Computed values

* Ga4N3As (P3m1), -1.5% biaxial strain parallel to (10-10): MS-PBEl calculated band gap E_g 0.00 eV
* CsPbInCl6 (P312), -2.4% uniaxial strain along [11-20], other dimensions held: HSE06 hybrid DFT calculated band gap E_g 4.56 eV
* VRuRhZn (F-43m): HSE06 hybrid DFT (remark: doubtful) calculated band gap E_g 0.23 eV
* Ca4Zr3O10 (I4/mmm): HSE06 hybrid DFT calculated band gap E_g 4.71 eV
* PdSeO3 (P21/m), -2.4% biaxial strain parallel to (001): r2SCAN meta-GGA calculated band gap E_g 1.15 eV [lab value: PdSeO3 (P21/m): optical gap = 2.71 eV (nanostructure, 2 layers, UV-vis absorption)]
* WVGe2Si2 (Cm): HSE12s+SOC calculated band gap E_g 0.00 eV
* orthorhombic Sb2Se3 (Pnma), -1% biaxial strain parallel to (010): GW (G₀W₀@HSE06) calculated band gap E_g 1.40 eV [lab value: unstrained Sb2Se3 (orthorhombic, Pnma): band gap = 1.2 eV (0 K, approximate)]
* In5GaAs3PSb2 (P1): DFT-LDA calculated band gap E_g 0.00 eV
* ordered Si0.5Sn0.5 (R-3m): r2SCAN meta-GGA calculated band gap E_g 0.64 eV
* InGa4PAs4 (R3m), at a pressure of 3 GPa: r2SCAN meta-GGA calculated band gap E_g 0.75 eV
* Ba2MgCdZn2Se6 (C2/m), -1.6% biaxial strain in the (010) plane: HSE06 hybrid DFT calculated band gap E_g 2.70 eV
* ScAs3Se6 (R3m), in the ScSb3Se6 lattice: r2SCAN0 calculated band gap E_g 1.40 eV
* Hf2Zr3In (P4/mmm): rSCAN calculated band gap E_g 0.00 eV
* ordered Sn0.5Ge0.5 (P63mc), ε_[0001] = -1%, uniaxial: HSE06 hybrid DFT calculated band gap E_g 0.00 eV
* Bi2Sb4O8Se (P-1), on the lattice of Bi2Sb4O8S: HSE06 hybrid DFT calculated band gap E_g 2.68 eV
* K2AgAs (Cmcm): DD-RSH-CAM calculated band gap E_g 2.03 eV
* Ti2TaSn (Cmcm): r2SCAN meta-GGA calculated band gap E_g 0.00 eV
* delafossite AgAlO2 (R-3m), at 1.5 GPa: DFT-LDA calculated band gap E_g 1.64 eV [lab value: AgAlO2 (3-layer polytype, R-3m) at ambient pressure: band gap = 3.2 eV (powder, diffuse reflectance)]
* rock-salt SrO, +1.6% (001) biaxial strain, out-of-plane dimension fixed: TASK calculated band gap E_g 4.95 eV [lab value: unstrained SrO (Fm-3m): band gap = 5.8 eV]
* SnHfSi2O8 (Cmm2): r2SCAN meta-GGA calculated band gap E_g 3.48 eV
* Al3PSb2 (Imm2), +4.5% biaxial strain parallel to (001): HSE06 hybrid DFT calculated band gap E_g 1.29 eV
* GaAl2PAs2 (I-4m2): DFT (PBEsol) calculated band gap E_g 1.29 eV
* ZnLuGaSe2STe (P1): HSE06 hybrid DFT calculated band gap E_g 2.92 eV
* ZnReO3 (R-3), in the ZnMnO3 lattice: HSE06 hybrid DFT calculated band gap E_g 0.47 eV